Calculated properties

| crystal | symmetry | system | method | remark | result | experiment |
|---|---|---|---|---|---|---|
| orthorhombic hafnium tantalum niobium carbide HfTaNbC3 | Imm2, no. 44 | (0 1 0) surface, film 6.7 angstroms in thickness | r2SCAN meta-GGA | - | mean distance to the nearest neighbour 2.189 Å; distance between the film's outermost nuclei 4.609 Å; shortest distance between two atoms 2.089 Å | - |
| monoclinic lutetium scandium tantalum oxide LuScTa2O8 | P2, no. 3 | neutral tantalum vacancy (site 1 of 2), 24-atom cell, chemical potentials of the pure elements | MACE-MPA-0 (machine-learned potential) | - | defect formation energy 17.6 eV | - |
| monoclinic intermetallic RuCo6 | C2/m, no. 12 | (1 0 0) surface, film 3.9 angstroms in thickness | RPBE | - | work function 3.9 eV | - |
| rock-salt PbTe | Fm-3m | - | PET-OMAD-S (machine-learned potential) | - | volume 33 Å³ per atom | volume 33.61 Å³/atom (298 K, diffraction) |
| VWCo2Si2 | Pmc21 | (010) surface, 6.8 Å film | DFT (PBEsol) | - | mean distance to the nearest neighbour 2.316 Å; distance between the film's outermost nuclei 5.542 Å; shortest distance between two atoms 2.212 Å | - |
| monoclinic ordered Sn0.5Ge0.5O2 | P2/c, no. 13 | nitrogen at the oxygen position (next to 1 Ge and 2 Sn), sublattice concentration 1/16 | DFT-LDA | - | net spin moment of the cell 1 μB; largest spin moment on one atom 0.906 μB | - |
| monoclinic hafnium tin sulfide HfSnS4 | P2_1, no. 4 | (1 0 0) surface, film 12.4 angstroms in thickness | HSE06@PBE | - | ionization potential 7.0 eV | - |
| trigonal GaBP2 | P3m1, no. 156 | (11-20) surface, film 7.0 angstroms in thickness | DFT (PBEsol) | - | electron affinity 4.3 eV | - |
| SnZnSe2 | R3m | neutral Sn vacancy, 28-atom cell, from the pure elements | PBE+D3(BJ) | - | defect formation energy 1.7 eV | - |
| orthorhombic titanium ruthenium oxide TiRuO4 | Cmmm, no. 65 | (0 1 0) surface, film 10.0 angstroms in thickness | revPBE | - | work function 5.5 eV | - |
| c-BN | - | (1 1 0) surface, film 7.7 angstroms in thickness | revTPSS | - | ionization potential 6.6 eV | - |
| BaSnS2 | P21/c | - | r2SCAN meta-GGA | - | lattice constant a 6.142 Å; lattice constant b 12.30 Å; lattice constant c 6.303 Å; density 4.495 g/cm³; mean distance to the nearest neighbour 2.707 Å; β of the conventional cell 96.49 ° | a = 6.092, b = 12.162, c = 6.246 Å (monoclinic, P21/c setting, powder XRD, on the paper's own axes), density 4.6298 g/cm³ (monoclinic, from X-ray cell) |
| monoclinic intermetallic Hf2Ta3 | C2/m, no. 12 | (1 0 0) surface, film 13.8 angstroms in thickness | DFT-LDA | - | surface energy 2.1 J/m² | - |
| Mg5CdSe4S2 | Cm | - | r2SCAN meta-GGA | - | volume 25 Å³ per atom | - |
| orthorhombic ordered Hf0.25Ti0.75 | Imm2, no. 44 | (1 0 0) surface, film 9.0 angstroms in thickness | r2SCAN meta-GGA | - | surface energy 2.0 J/m² | - |
| rhombohedral KNaSb2O6 | R3, no. 146 | - | DFT (PBE) | - | volume 15 Å³ per atom | - |
| rhombohedral ordered AlSe0.5S0.5 | R3m, no. 160 | 2D sheet, number of layers: 1 | HSE06@PBE | doubtful | electron affinity 3.7 eV | - |
| orthorhombic GaPO4 | C222_1, no. 20 | (1 1 0) surface, film 5.0 angstroms in thickness | DFT (PBEsol) | - | electron affinity 3.9 eV | - |
| cubic TeS3 | Im-3m, no. 229 | selenium at the tellurium position, sublattice concentration 1/8 | AM05 | doubtful: it includes the strain energy of another functional's geometry | substitution energy -0.1 eV | - |
| orthorhombic lead hafnium zirconium oxide Pb2HfZrO6 | Imm2, no. 44 | - | MACE-MPA-0 (machine-learned potential) | - | volume 15 Å³ per atom | - |
| L11 PtPd | - | (11-20) surface, film 5.6 angstroms in thickness | EAM (force field) | - | surface energy 2.2 J/m² | - |
| SnGeS4 | P2/m | sheet, 2 layers | HSE06@PBE | - | electron affinity 5.4 eV | - |
| ZrTiSi2 | Pmc21 | - | DFT (PBEsol) | - | density of states within about 0.2 eV of the Fermi level 0.291 states/eV per atom | - |
| AuCuSnBi | P3m1 | (11-20) surface, 4.4 Å film | r2SCAN meta-GGA | - | surface energy 0.5 J/m² | - |